Computed values

| compound | symmetry | system | theory | remark | result | experimental value |
|---|---|---|---|---|---|---|
| NbGe₂Sb | R3m | - | MACE-MPA-0 (machine-learned potential) | - | volume per atom 21 Å^3/atom | - |
| TiMo₃ | R3̄m | - | EAM (force field) | - | volume per atom 16 Å^3/atom | - |
| alpha-quartz-type FePO4 | P3121 | -0.5% biaxial strain in the (11-20) plane | PBEsol | not the ground state | lattice parameter a 5.091 Å; c 11.25 Å; density 2.965 g/cm3; average nearest-neighbor distance 1.595 Å; shortest P nearest-neighbour distance 1.542 Å; largest P–ligand distance in the first coordination shell 1.545 Å | unstrained FePO4 (P3121): a = 5.038, c = 11.25 Å (neutron powder diffraction); unstrained FePO4 (α, P3121): density = 3.05 g/cm³ |
| Pb6SeS5 | C2/m | - | LDA | - | theoretical bandgap energy 0.0 eV | - |
| Mg₃As₂ | Pn3̄m | - | HSE03 | - | theoretical bandgap energy 1.3 eV | Mg3As2 (cubic, Ia-3): band gap = 2.6 eV |
| Ru₃PtNiSi₅ | P4mm | - | MACE-MPA-0 (machine-learned potential) | - | ΔEf -0.5 eV atom⁻¹ | - |
| In₂GaAs₃ | Imm2 | - | PBE | - | volume per atom 28 Å^3/atom | - |
| Hg₃SeTe₂ | P3m1 | - | PBE | - | density 7.460 g/cm3; average nearest-neighbor distance 2.793 Å; lattice parameter a 4.616 Å; c 11.29 Å; ⟨dNN⟩ (Hg site, 4-fold coordination) 2.827 Å | - |
| BaCoSO | Cmcm | (100) plane strained biaxially by +2% | PBE | - | total magnetic moment per atom 0.8 Bohr magnetons per atom | - |
| SiSn | Cm | -1% biaxial strain in the (001) plane | GFN1-xTB (tight binding) | - | E(ε) − E(0) 1.631 meV/atom; average in-plane stress (tensile positive) -0.953 GPa | - |
| Hf4Co7Ge6 | Im-3m | +1.5% biaxial strain in the (110) plane, other dimensions held | rev-vdW-DF2 | - | theoretical bandgap energy 0.0 eV | - |
| La₂SbF₂Cl | P4mm | - | HSE06 | - | theoretical lowest direct band-gap energy E_dir 0.690 eV | - |
| TiSiO4 | P2 | +3% biaxial strain in the (010) plane | LDA | - | theoretical lowest direct band-gap energy E_dir 3.480 eV | - |
| IrAsI | - | sheet, +3% biaxial strain in its plane | r2SCAN | - | theoretical bandgap energy 0.0 eV | - |
| ε-ZrH2 | I4/mmm | - | MACE-MPA-0 (machine-learned potential) | doubtful: it relaxed to a cell whose proportions differ from the given one's by over 8%; without LO-TO splitting | ω_max(Γ) 1185 1/cm | - |
| BaCl2 | P-3m1 | - | optB88-vdW | doubtful: it includes the strain energy of another functional's geometry | ΔEf -2.7 eV atom⁻¹ | BaCl2 (Pnma): formation enthalpy = -196.88 kcal/mol |
| CdTe | P6₄22 | - | PET-MAD-S 1.6 (machine-learned potential) | - | volume per atom 31 Å^3/atom | CdTe (F-43m): volume = 34.01 Å³/atom (diffraction) |
| HfPtSe₄ | P2/m | - | PBE+D3(BJ) | without LO-TO splitting | ω_max(Γ) 224 1/cm | - |
| BiIn₂GaO₆ | R3 | - | SevenNet-0 (machine-learned potential) | - | volume per atom 13 Å^3/atom | - |
| CdBrI | - | free-standing 2D crystal, +1.6% equibiaxial in-plane strain | PBE | - | min. optical phonon freq. at Γ (imag. as negative) 54.07 1/cm | - |
| linzhiite (FeSi₂) | - | - | PBE | - | K0 183 GPa | bulk modulus = 182 GPa (α) |
| Ni₃Ag₃Sn₂ | P4mm | at 2 gigapascals | PBEsol | - | density of states N(E) averaged over approximately EF ± 0.2 eV 0.569 states/eV per atom | - |
| PbHfO₂S | P4/mmm | at 3 gigapascals | r2SCAN | - | electron effective mass m* 0.19 m_0 | - |
| Ga₂B₃N₃P₂ | Cm | - | GLLB-SC | - | electron effective mass m* 0.44 m_0 | - |
| InScAl2O6 | P21/c | -0.5% biaxial strain in the (001) plane | PET-MAD-S 1.6 (machine-learned potential) | - | volume per atom 11 Å^3/atom | - |
| TiP | Fm3̄m | NaCl-type starting structure | LDA | - | ΔEf -1.2 eV atom⁻¹ | TiP (hexagonal, P63/mmc): formation enthalpy = -283 kJ/mol, or -1.47 eV/atom (298 K) |
| LiCdF₃ | Pm3̄m | - | r2SCAN | doubtful | direction-averaged hole mass mh (harmonic mean) 0.971 m_0 | - |
| YbTe | Fm3̄m | - | SevenNet-0 (machine-learned potential) | - | volume per atom 32 Å^3/atom | volume = 32.31 Å³/atom (diffraction) |
| cubic TbH₂ | - | (111) plane strained biaxially by -1.5% | PBEsol | not the ground state | total magnetic moment per atom 2.0 Bohr magnetons per atom | - |
| ordered GaAs₀.₅Sb₀.₅ | Cm | - | PBEsol | - | ⟨dNN⟩ (Ga site, 6-fold coordination) 2.825 Å | - |
| TiSi3O8 | Cmmm | - | r2SCAN | - | volume per atom 8 Å^3/atom | - |
| wurtzite InP | P63mc | +1.6% uniaxial strain along [1-100] | r2SCAN | - | theoretical bandgap energy 1.0 eV | InP (P63mc): band gap = 1.42 eV (nanostructure, 300 K, photoluminescence) |